When a neutral Rh vacancy in ScRhGe [Pnma] (Rh-rich) is calculated with r²SCAN, the formation energy is 2.62 eV.
When CdSe2O5 [C2/c, No. 15] is calculated with r2SCAN+rVV10, the average volume per atom is 14.7 Å³ per atom. Experiment gives it a volume of 14.89 Å³/atom (298 K, diffraction).
We ran r²SCAN on strontium nickel silicide (Sr2NiSi) [R3m, No. 160] (remark: the magnetic order is undecided) and found that its magnetization M is 0.03 Bohr magnetons per atom.
When a (112) slab of Ta-Zn-Ga-Al compound Ta2ZnGa2Al3 [P-4m2, No. 115] is calculated with r²SCAN, the γ_surf is 1.79 J m-2.
We ran HSE06 on titanium tin oxide (Ti3Sn2O10) [Cmm2, No. 35] and found that its magnetization M is 0.00 Bohr magnetons per atom.
When As replacing Si in Zn2SiO4 [Pbca, No. 61] is calculated with the study of a defect (r2SCAN, against HSE06's band edges, with one trapped carrier's self-interaction removed), the defect formation energy (DFE) with E_F at the center of the band gap, under defect-favoring growth conditions is -0.11 eV.
We ran r²SCAN on Mg2Zn3SeS4 [Cm, No. 8] and found that its crystallographic density D_x is 3.51 g/cm³, its signed distance to the hull of all other phases (positive above) is 27 meV per atom and its E_coh is 3.41 eV atom⁻¹.
We ran HSE06 on potassium dysprosium sulfide (KDyS2) [R-3m, No. 166] (remark: 4f levels left out) and found that its calculated bandgap is 3.21 eV.
When RbSb2Se4 [P-1, No. 2] is calculated with HSE06, the calculated minimum direct energy gap is 2.02 eV.
When Mg on Nb's site in NbS3-I [P-1] is calculated with a hydrogen-like model (on r2SCAN+rVV10's band mass) (remark: a hydrogen-like estimate), the HSE06 defect acceptor level above the VBM is 0.19 eV and the HSE06 energy separation between the deepest defect level and the nearest band edge is 0.19 eV.
When RbC4O4N3H2 [P21/c, No. 14] is calculated with r²SCAN, the elongation of the Wulff polyhedron is 1.24, the flatness of the Wulff polyhedron is 2.74, the Wulff area fraction of the main facet family is 45 %, the mean surface energy of the equilibrium morphology is 0.13 J m-2 and the ΔE_f (5 nm particle) is -0.696 eV atom⁻¹.
When the Ba-Mg-In compound BaMg9In3 [C2/m, No. 12] is calculated with r²SCAN, the modulus of rigidity (G) is 26 GPa and the Young's modulus (Y) is 64 GPa.
We ran r²SCAN on the (11-20) surface of CdHfN2 [P3m1] and found that its E_vac − E_VBM is 4.37 eV.
When magnesium cadmium sulfide (Mg5CdS6) [P31m, No. 157] is calculated with r²SCAN, the bulk modulus K is 60 GPa.
When indium titanium tungsten oxide (In11TiW12O48) [Cmmm, No. 65] is calculated with HSE06, the formation energy is -1.88 eV atom⁻¹.
We ran r²SCAN on a (131) slab of Mn-Al compound Mn5Al [Cmmm, No. 65] and found that its γ_surf is 1.62 J m-2.